First-principles data

With PBE+D3(BJ), we obtain for P4SeS5 [Cm] a mean interatomic distance between selenium and its 3 nearest neighbouring atoms of 2.456 Å and a mean interatomic distance between sulfur and its 3 nearest neighbouring atoms of 2.356 Å.
With PBEsol, we obtain for a (010)-oriented surface of gallium aluminum antimonide (GaAl$_{2}$Sb$_{3}$) [Imm2] (slab thickness = 19.6 Å) a conduction band minimum below the vacuum level of 4.13 eV.
Calculations on the (0001) δ-Pd$_{2}$Al$_{3}$ surface (slab thickness = 15.7 Å) with SevenNet-0 (machine-learned potential) yield a surface energy per unit area of 1.23 J/m².
With r2SCAN, we obtain for the (100) Ca$_{2}$CuO$_{2}$Cl$_{2}$ surface [I4/mmm] (slab thickness = 9.6 Å) a WF of 4.53 eV.
Calculations on a (010)-oriented surface of indium gallium antimonide (In$_{2}$GaSb$_{3}$) [Imm2] (slab thickness = 20.3 Å) with LDA (remark: doubtful: it includes the strain energy of another functional's geometry) yield a surface energy per unit area of 0.55 J/m².
Calculations on a 2D sheet of InGaSSe [P6$_{3}$mc] (2 monolayers) with HSE06@PBE yield a calculated smallest direct gap of 2.051 eV.
Calculations on SnSi$_{2}$Ge$_{3}$ [Imm2] with PET-OMat-S+D3(BJ) (machine-learned potential) yield a ΔH$_{f}$ of 0.05 eV/atom.
Calculations on a neutral O interstitial in calcium chloride (CaCl$_{2}$) [Fm-3m] (24-atom simulation cell, Cl-rich chemical potentials) with r2SCAN yield a formation energy E$_{f}$ of 0.88 eV.
With HSE06@PBE, we obtain for a (110)-oriented surface of tin sulfide (SnS$_{2}$) [I-42d] (slab thickness = 10.9 Å) an ionization potential (IP) of 7.35 eV. Experimentally, SnS2 (P-3m1) has an ionisation energy of 6.44 eV (single crystal, 300 K, slight surface contamination, possible band bending, XPS).
Calculations on the (001) C11b WSi$_{2}$ surface (slab thickness = 3.9 Å) with PBE yield a surface energy per unit area of 2.38 J/m².
With PET-MAD-S 1.6+D3(BJ) (machine-learned potential), we obtain for I-AuBr [I4$_{1}$/amd] a volume of 27.8 Å³ per atom. Experimentally, it has a volume of 27.85 Å³/atom (diffraction).
With PBEsol, we obtain for a (100)-oriented surface of potassium sodium chloride (K$_{3}$Na$_{2}$Cl$_{5}$) [Immm] (slab thickness = 6.2 Å) a calculated smallest direct gap of 4.002 eV.
With PBEsol, we obtain for the neutral Pb vacancy in intermetallic Ta$_{6}$InPb [Pm-3] (pure-element reservoirs, 32-atom supercell) (remark: doubtful: it includes the strain energy of another functional's geometry) a formation energy E$_{f}$ of 3.31 eV.
Calculations on gallium fluoride (GaF$_{3}$) [R-3c] with SCAN yield a calculated E$_{g}$ of 5.26 eV. Experiment gives it a band gap of 9.8 eV.
Calculations on the (11-20) CdHgSTe surface [P3m1] (slab thickness = 6.7 Å) with r²SCAN+D4 yield a conduction band minimum below the vacuum level of 4.23 eV.
Calculations on a (11-20) surface slab of gallium aluminum arsenide (GaAlAs$_{2}$) (parent-cubic {110} orientation, thickness of about 10 Å, with replacement of the outermost arsenic by antimony) with PBEsol+D3 yield an ionization potential (IP) of 4.67 eV.